rutile VO2 (P4_2/mnm, no. 136)
functional: DFT-PBEsol
net magnetization: 0.3 Bohr magnetons per atom

orthorhombic potassium titanium tin oxide (KTiSn2O6) (Amm2, no. 38)
functional: DFT-PBEsol
theoretical electronic band gap: 0.0 eV

orthorhombic rubidium calcium iodide (RbCaI3) (Pnma, no. 62)
functional: DFT-PBE
volume: 44 Å3/atom

orthorhombic GeTiO4 (Cmmm, no. 65)
functional: HSE03
theoretical electronic band gap: 2.5 eV

ZnSiP2 (I-42d), on the lattice of ZnGeP2
functional: DFT (r2SCAN)
theoretical Eg^dir: 1.758 eV
expt.: unstrained ZnSiP2 (I-42d): smallest direct gap 2.96 eV (300 K, electroreflectance)

WSSe, freestanding sheet, -0.5% biaxial strain in its plane
functional: DFT-PBE
valence band maximum below the vacuum level: 5.3 eV

orthorhombic titanium tungsten silicide (TiWSi4) (Amm2, no. 38)
functional: DFT (r2SCAN)
density of states N(E) averaged over approximately EF ± 0.2 eV: 0.532 states/eV per atom

hexagonal Nb-Al compound NbAl (P-6m2, no. 187)
functional: PET-OMat-S (machine-learned potential)
volume: 17 Å3/atom

chalcopyrite CuInS2
functional: rSCAN
remark: doubtful: the gap is so narrow that the bands may be inverted
effective mass of electrons: 0.06 m0
expt.: electron mass 0.16 m_e

ZnAl2S2Se2 (Cmm2)
functional: SevenNet-0+D3(BJ) (machine-learned potential)
frequency of the lowest Γ-point optical mode (negative values denote imaginary frequencies): 84.80 1/cm

rhombohedral Si2GeSn (R3m, no. 160), -3.6% biaxial strain in the (0001) plane
functional: MACE-MPA-0 (machine-learned potential)
volume: 23 Å3/atom

β′-AgZn
functional: DFT-PBE
density of states N(E) averaged over approximately EF ± 0.2 eV: 0.250 states/eV per atom
average Fermi velocity: 14.02 10⁵ m/s
GH: 22.27 GPa
Young's modulus (Voigt–Reuss–Hill average): 61.80 GPa
elastic constant C11: 97.69 GPa
elastic constant C12: 88.77 GPa
expt.: C11 101.9 GPa (ultrasonic pulse-echo data of Matsuo 1980)

hexagonal ZrSiC2 (P6_3mc, no. 186)
functional: LAK
theoretical Eg^dir: 0.915 eV

trigonal WMo3Se2Te6 (P3m1, no. 156), +4.5% biaxial strain in the (0001) plane
functional: rev-vdW-DF2
theoretical electronic band gap: 0.0 eV

Ge2ZrTiO6 (P4/mmm)
functional: PW91
theoretical electronic band gap: 1.0 eV

trigonal gallium aluminum phosphide (GaAl2P3) (P3m1, no. 156), on the lattice of GaAl2As3
functional: WC
theoretical Eg^dir: 1.344 eV

cubic cesium lead iodide (CsPbI3) (Pm-3m, no. 221), on the lattice of CsPbBr3
functional: HSE06@PBE
theoretical Eg^dir: 0.602 eV

hexagonal Ga2TeSe (P-6m2, no. 187), P-6m2 order with 5% unlike pairs
functional: DFT (LDA)
remark: doubtful: it includes the strain energy of another functional's geometry
energy relative to the P-6m2 ordering with 30% unlike pairs: -0.079 meV per atom

rhombohedral scandium indium gallium oxide (ScInGa2O6) (R3, no. 146)
functional: MACE-MPA-0 (machine-learned potential)
bulk modulus B: 159 GPa

monoclinic tantalum vanadium oxide (TaVO5) (Pm, no. 6), on the lattice of TaNbO5
functional: DFT-PBEsol
average distance from each atom to its closest neighbor: 1.857 Å
mean bond length between the V site and its 6 nearest neighbours: 1.977 Å

hexagonal rhenium carbide (ReC2) (P6_3/mmc, no. 194)
functional: DFT (r2SCAN)
density of states N(E) averaged over approximately EF ± 0.2 eV: 0.373 states/eV per atom

tetragonal strontium calcium zirconium oxide (SrCaZr2O6) (P4/mmm, no. 123)
functional: DFT (LDA)
frequency of the lowest Γ-point optical mode (negative values denote imaginary frequencies): -170.4 1/cm

TaNbO5 (I4mm)
functional: B3LYP
theoretical electronic band gap: 3.0 eV

rhombohedral In2Ga3PSb4 (R3m, no. 160), -1% biaxial strain in the (10-10) plane
functional: PET-MAD-S 1.6 (machine-learned potential)
energy relative to the unstrained structure: 1.796 meV per atom
half-trace of the in-plane stress tensor (compression negative): -0.977 GPa

hexagonal Ir-Ag-Ga compound IrAgGa6 (P-6m2, no. 187), at 2 GPa
functional: DFT-PBEsol
volume: 17 Å3/atom

rhombohedral gallium aluminum arsenide (GaAl4As5) (R3m, no. 160)
functional: DFT (LDA)
theoretical electronic band gap: 1.2 eV

hexagonal Ag-Sn compound AgSn2 (P6/mmm, no. 191)
functional: DFT (r2SCAN)
density of states N(E) averaged over approximately EF ± 0.2 eV: 0.362 states/eV per atom

InCuSnBi (P3m1)
functional: PET-OMat-S (machine-learned potential)
volume: 26 Å3/atom

tetragonal Li-Na-Ga compound Li2NaGa2 (I4/mmm, no. 139)
functional: DFT-PBEsol
D_calc: 2.834 g/cc
average distance from each atom to its closest neighbor: 2.637 Å
c-axis lattice parameter: 8.670 Å
mean bond length between the Na site and its 18 nearest neighbours: 3.424 Å

wurtzite GaN (P63mc), +2.4% uniaxial strain along [1-100]
functional: DFT (r2SCAN)
energy relative to the unstrained structure: 6.039 meV per atom
uniaxial stress (+ tensile, − compressive): 7.224 GPa

rhombohedral lithium tantalum niobium oxide (Li2TaNbO6) (R3, no. 146), +2.25% biaxial strain in the (11-20) plane, other dimensions held
functional: DFT-PBEsol
theoretical Eg^dir: 3.360 eV

trigonal titanium tantalum niobium nitride (TiTaNbN3) (P3m1, no. 156), at 10 GPa
functional: DFT-PBEsol
a: 3.007 Å
c-axis lattice parameter: 7.517 Å
D_calc: 10.26 g/cc
average distance from each atom to its closest neighbor: 2.123 Å
shortest Ta nearest-neighbour distance: 2.152 Å
longest Ta–X distance (X = first-shell neighbor): 2.155 Å